First-principles data

| formula | space group | case | theory | remark | result | measured |
|---|---|---|---|---|---|---|
| Sc3Ti3Ru2Al4 | I4/mmm | +6.75% shear strain between [100] and [001] | PET-MAD-S 1.6 (machine-learned potential) | - | energy relative to the unstrained cell 19.78 meV/atom; shear stress 5.705 GPa | - |
| Nb-W-Ru-Cu compound NbWRuCu | #25 | - | GGA-PBEsol | - | calculated band gap 0.00 eV | - |
| barium indium oxide (Ba3InO) | #221 | - | rev-vdW-DF2 | - | density of states within about 0.2 eV of the Fermi level 0.982 states/eV per atom | - |
| molybdenum tungsten oxide (Mo3WO12) | #1 | - | HSE | - | volume 13.8 Å³/atom | - |
| SnBi4S7 | P-3m1 | - | rVV10 | - | calculated band gap 0.51 eV | - |
| SbAsOS2 | Cmc21 | - | r2SCAN+D3(BJ) | - | hole mass (harmonic mean over directions) 0.592 m_e; highest zone-centre vibration of the computed cell 741.8 cm⁻¹ | - |
| Cu3Au-type Pd3Sn | - | +3% equibiaxial strain in (110) | r²SCAN | - | density 10.96 g/cm³; mean distance to the nearest neighbour 2.763 Å; shortest distance from Pd to its first shell of neighbours 2.763 Å; longest distance from Pd to its first shell of neighbours 2.914 Å; strain normal to the (110) plane -2.340 % | - |
| Nb3Ru | Fm-3m | - | DFT-LDA | - | volume 16.0 Å³/atom | - |
| Rb2TeCl4I2 | I4/m | - | HSE | - | calculated band gap 2.55 eV | - |
| YCdNS | #166 | - | r²SCAN | - | hole mass (harmonic mean over directions) 0.407 m_e | - |
| 2H-NbS2 | #194 | +2.4% equibiaxial strain in (0001) | r2SCAN+D3(BJ) | without LO-TO splitting | top optical phonon 385 cm-1 | unstrained NbS2 (3-layer polytype, R3m): highest zone-centre phonon = 450 cm⁻¹ (Raman spectroscopy) |
| Gd3Te2Se | #164 | - | LDA (VWN) | not the ground state | net moment 3.39 μB/atom | - |
| vanadium gallium oxide (V3GaO6) | #146 | same cell size and shape as ScV3O6 | GGA-PBEsol | - | density of states within about 0.2 eV of the Fermi level 0.743 states/eV per atom; spin polarisation near the Fermi level 99.71 %; largest spin moment on one atom 1.633 μB | - |
| Zr-Rh-Pd-Pt compound ZrRhPdPt | #47 | - | HSE | - | calculated band gap 0.00 eV | - |
| AgGaSiSe4 | I-4 | - | r²SCAN | - | static permittivity 9.5 | - |
| BaPH | #160 | - | r²SCAN | - | hole mass (harmonic mean over directions) 0.385 m_e | - |
| Rh-Pd compound RhPd | #141 | - | PET-OMat-S (machine-learned potential) | - | volume 14.6 Å³/atom | - |
| manganese telluride (MnTe) | #119 | - | r²SCAN | - | net moment 0.00 μB/atom | - |
| magnesium indium aluminum selenide (MgInAlSe4) | #82 | - | r²SCAN | doubtful | hole mass (harmonic mean over directions) 1.467 m_e | - |
| vanadium tantalum niobium carbide (VTa2NbC4) | #47 | - | HISS | - | calculated band gap 0.00 eV | - |
| AuAsCO | P21/m | - | r2SCAN+D3(BJ) | - | bulk modulus 13 GPa | - |
| TiO2(B) | - | +1% uniaxial deformation along [010] | TM | - | calculated smallest direct gap 3.001 eV | unstrained TiO2 (anatase, I41/amd): smallest direct gap = 3.98 eV (experiment quoted from earlier work) |
| Ta-Zr-Cr-Mo compound TaZrCrMo3 | #160 | - | HISS | - | elastic constant C44 70.84 GPa; Poisson's ratio (Hill average) 0.344; longitudinal speed of sound in a polycrystal 5.829 km/s; transverse speed of sound in a polycrystal 2.840 km/s; elastic Debye temperature 372.8 K | - |
| K2NaRhH6 | P-3m1 | - | HSE | - | shear modulus (Hill average) 9.82 GPa; Young's modulus (Hill average) 24.00 GPa; elastic constant C11 32.20 GPa; elastic constant C12 8.35 GPa; elastic constant C13 -0.38 GPa; elastic constant C33 50.13 GPa | - |
| Pb2Zn3S3Te2 | R3m | - | r²SCAN | - | density of states within about 0.2 eV of the Fermi level 0.112 states/eV per atom | - |
| gallium nitride (GaN) | #160 | -0.8% equibiaxial strain in (0001) | PET-MAD-S 1.6 (machine-learned potential) | - | energy relative to the unstrained cell 2.147 meV/atom; mean in-plane stress, positive in tension -3.743 GPa | - |
| Cr2CSn | P63/mmc | - | HSE | - | calculated band gap 0.00 eV | - |
| Y4AsP2Se | #10 | +0.75% equibiaxial strain in (001) | PET-OMat-S (machine-learned potential) | without LO-TO splitting | top optical phonon 291 cm-1 | - |
| Mg-Cd-Ir-Ag compound MgCd5Ir4Ag2 | #139 | - | revTPSS | - | density of states within about 0.4 eV of the Fermi level 0.541 states/eV per atom | - |
| Ba3GeS4O | #160 | - | GGA-PBEsol | without LO-TO splitting | top optical phonon 648 cm-1 | - |
| magnesium beryllium zinc selenide (MgBe2ZnSe4) | #111 | - | r²SCAN | - | volume 20.7 Å³/atom | - |
| ZrTaWMo | Pm | - | EAM (force field) | without LO-TO splitting | top optical phonon 241 cm-1 | - |